Simulation summary

DFT-PBEsol predicts that a K-on-Ca substitution (KCa) in CaF<sub>2</sub> (calcium difluoride) (Fm-3m) (with 6.25% potassium) (remark: doubtful: the moment doesn't fit the electron count, so bands are partly filled on this k-mesh) has a theoretical largest gap near E<sub>F</sub> of 7.201 eV and a theoretical E<sub>LUMO</sub> − E<sub>HOMO</sub> of 0.000 eV. Measurements on undoped CaF2 (Fm-3m) find a band gap of 11.8 eV.
r2SCAN+rVV10 gives a Cl-on-S substitution (ClS) (next to 2 Cd and 2 Zn) in Cd<sub>3</sub>Zn<sub>3</sub>S<sub>2</sub>Se<sub>4</sub> (Pm) (1 of 4 replaced) a theoretical largest gap near E<sub>F</sub> of 1.035 eV and a theoretical E<sub>LUMO</sub> − E<sub>HOMO</sub> of 0.000 eV.
DFT-HSE06 gives a neutral Ni-on-Ti antisite defect (NiTi) in BaTiNiP<sub>2</sub> (I-4m2) (25-atom supercell) a theoretical largest gap near E<sub>F</sub> of 0.481 eV, a theoretical E<sub>LUMO</sub> − E<sub>HOMO</sub> of 0.481 eV, a total spin magnetic moment of the cell of 4 μ_B and a highest spin magnetic moment among all atomic sites of 0.816 μ_B.
DFT-HSE06 gives In2Ga3AlAs6 (P2) a theoretical largest gap near E<sub>F</sub> of 1.109 eV and a theoretical E<sub>LUMO</sub> − E<sub>HOMO</sub> of 1.109 eV.
DD-r2SCANH gives rutile GeO2 (P42/mnm) a theoretical largest gap near E<sub>F</sub> of 5.098 eV and a theoretical E<sub>LUMO</sub> − E<sub>HOMO</sub> of 5.098 eV. In experiments on GeO2 (P42/mnm), the band gap is 4.68 eV (rutile, 10 K, optical absorption).
AM05 gives In substituting for Al (next to 4 As) in GaAl3P2As2 (P-4m2) (1 in 12) a theoretical largest gap near E<sub>F</sub> of 1.423 eV and a theoretical E<sub>LUMO</sub> − E<sub>HOMO</sub> of 1.423 eV.
DFT-HSE06 predicts that SnGeN<sub>2</sub> (Ima2) has a theoretical largest gap near E<sub>F</sub> of 1.222 eV and a theoretical E<sub>LUMO</sub> − E<sub>HOMO</sub> of 1.222 eV.
optB86b-vdW gives a Cl-on-O substitution (ClO) (site 4 of 4) in Hf<sub>2</sub>SnGeO<sub>8</sub> (Cmm2) (1 of 32 replaced) a theoretical largest gap near E<sub>F</sub> of 2.362 eV and a theoretical E<sub>LUMO</sub> − E<sub>HOMO</sub> of 0.000 eV.
DFT-PBEsol predicts that a Ga-on-C substitution (GaC) (site 1 of 3) in B<sub>4</sub>C (tetraboron carbide) (Cm) (1 of 12 replaced) has a theoretical largest gap near E<sub>F</sub> of 2.255 eV and a theoretical E<sub>LUMO</sub> − E<sub>HOMO</sub> of 0.000 eV. Experimentally, undoped B4C (R-3m) has a band gap of 2.09 eV (optical measurements).
PBEsol+U predicts that a H-on-O substitution (H<sub>O</sub>) (1-fold site) in α-divanadium pentoxide (Pmmn) (with 10% hydrogen) has a theoretical largest gap near E<sub>F</sub> of 0.400 eV and a theoretical E<sub>LUMO</sub> − E<sub>HOMO</sub> of 0.000 eV. When undoped V2O5 (Pmmn) is measured, the band gap is 2.23 eV.
DFT-r2SCAN gives a Se-on-O substitution (SeO) in Li<sub>2</sub>O (dilithium oxide) (Pnma) (1 of 16 replaced) a theoretical largest gap near E<sub>F</sub> of 5.737 eV and a theoretical E<sub>LUMO</sub> − E<sub>HOMO</sub> of 5.737 eV. When undoped Li2O (Fm-3m) is measured, the optical gap is 6.6 eV (optical absorption).
DFT-r2SCAN predicts that substitutional Mn (MnB) (6-fold site) in alpha-elemental boron (1 of 48 replaced) has a theoretical largest gap near E<sub>F</sub> of 0.600 eV and a theoretical E<sub>LUMO</sub> − E<sub>HOMO</sub> of 0.600 eV. When undoped B (phase not stated) is measured, the band gap is 1.55 eV (298 K).
DFT-r2SCAN gives a neutral B-on-Mn antisite defect (BMn) in SrB<sub>2</sub>MnO<sub>6</sub> (R-3) (40-atom supercell) a theoretical largest gap near E<sub>F</sub> of 2.052 eV and a theoretical E<sub>LUMO</sub> − E<sub>HOMO</sub> of 0.000 eV.
DFT-HSE06 predicts that In3Al2N3P2 (Cm) has a theoretical largest gap near E<sub>F</sub> of 0.464 eV and a theoretical E<sub>LUMO</sub> − E<sub>HOMO</sub> of 0.464 eV.
DFT-HSE06 predicts that a Ta-on-Sn substitution (TaSn) in ilmenite-type zinc tin trioxide (R-3) (with 25% tantalum) has a theoretical largest gap near E<sub>F</sub> of 3.143 eV and a theoretical E<sub>LUMO</sub> − E<sub>HOMO</sub> of 0.000 eV. Experiment gives undoped ZnSnO3 (R-3) a band gap of 3.7 eV (powder, optical absorption).
GW (G0W0@r2SCAN) predicts that a Ti-on-vanadium substitution (Ti<sub>V</sub>) in MgVO<sub>3</sub> (Cmcm) (1 of 6 replaced) (remark: doubtful) has a theoretical largest gap near E<sub>F</sub> of 3.790 eV.